Calculated properties

LAK gives As2Te5 [C2/m] ((100)-plane biaxial strain: +2%) a density of states within about 0.2 eV of the Fermi level of 0.095 states/eV per atom.

hybrid DFT (HSE06) predicts that LaCoSiP [P4/nmm] has a formation energy of -0.93 eV/atom.

DFT-PBEsol gives Ag4CuNiSn2 [Pm] (+0.5% uniaxial strain along [100]) a volume of 16.5 Å³/atom.

RPA@r2SCAN predicts that Pt2CuAl [P2/m] has a formation energy of -0.52 eV/atom.

MACE-MPA-0 (machine-learned potential) gives TiW4 [Fmmm] (remark: without LO-TO splitting) a highest zone-center phonon frequency of 236 cm-1.

hybrid DFT (HSE06) gives LiLa2NbO6 [R3] a calculated band gap of 5.32 eV.

DFT-PBEsol predicts that ordered Zn0.4Cd0.6S0.6Te0.4 [R3m] (remark: without LO-TO splitting) has a highest zone-center phonon frequency of 309 cm-1.

DFT (r2SCAN) predicts that SrPbO3 [Imma] has a volume of 14.9 Å³/atom. When SrPbO3 (Pnma) is measured, the volume is 14.54 Å³/atom (diffraction).

DFT (LDA) predicts that Cr2Ni2AgAu3 [Fmmm] has a net magnetic moment of 1.02 μB/atom.

hybrid DFT (HSE06) predicts that Ag3Cu5 [P2/m] ((001)-plane biaxial strain: +1.5%) has a calculated band gap of 0.00 eV.

vdW-DF-C09 gives PbTiGe2O7 [C2] a calculated band gap of 2.42 eV.

SCAN gives ZnAu2Ga [P63/mmc] (on the lattice of MgAu2Ga) a density of states within about 0.2 eV of the Fermi level of 0.187 states/eV per atom.

PET-OMat-S (machine-learned potential) gives Pt2CoNiAl4 [P4mm] an elastic constant C44 of 84.08 GPa, a Poisson's ratio (Hill average) of 0.371, a longitudinal speed of sound in a polycrystal of 4.978 km/s, a transverse speed of sound in a polycrystal of 2.253 km/s and an elastic Debye temperature of 319.6 K.

DFT-PBEsol predicts that Sb2S3 [P21/m] has a shear modulus (Hill average) of 15.81 GPa, a Young's modulus (Hill average) of 39.80 GPa, a Poisson's ratio (Hill average) of 0.259, a longitudinal speed of sound in a polycrystal of 3.369 km/s and a transverse speed of sound in a polycrystal of 1.922 km/s.

SevenNet-l3i5 (machine-learned potential) gives Ti6W5Co [Immm] a lowest optical phonon at the zone centre (negative if imaginary) of 75.00 cm⁻¹.

SG4 gives Zr3Ga4 [Immm] a formation energy of -0.66 eV/atom.

DFT-PBEsol gives Hg4Zn4SeSTe6 [P1] a volume of 29.3 Å³/atom.

PBEsol+D3(BJ) gives GeI4 [I-42m] a calculated smallest direct gap of 1.391 eV.

DFT-PBEsol predicts that ordered FrNa0.5Li0.5Se [P-4m2] has an elastic Debye temperature of 146.0 K.

SevenNet-l3i5 (machine-learned potential) gives ordered Hf1.5Zr0.5C [Pm] (uniaxial [010] strain of -2%) an energy relative to the unstrained cell of 3.998 meV/atom and a uniaxial stress, positive in tension of -3.756 GPa.

HSE06+D3(BJ) predicts that Ga2S2Se [R-3m] (remark: doubtful) has a calculated band gap of 0.34 eV.

HISS gives ordered ZrIrSi0.75Ge0.25 [Pm] (uniaxial [100] strain of -1.5%) a calculated band gap of 0.00 eV.

DFT (r2SCAN) gives Pb3Ge5Se2Te6 [Cm] (+1% [100] uniaxial strain, lateral dimensions fixed) (remark: doubtful) a hole mass (harmonic mean over directions) of 0.295 m_e.

MACE-MPA-0 (machine-learned potential) predicts that Cd6S3Se2Te [R3m] has an elastic constant C44 of 11.84 GPa, a Poisson's ratio (Hill average) of 0.356, a longitudinal speed of sound in a polycrystal of 3.471 km/s, a transverse speed of sound in a polycrystal of 1.641 km/s and an elastic Debye temperature of 178.4 K.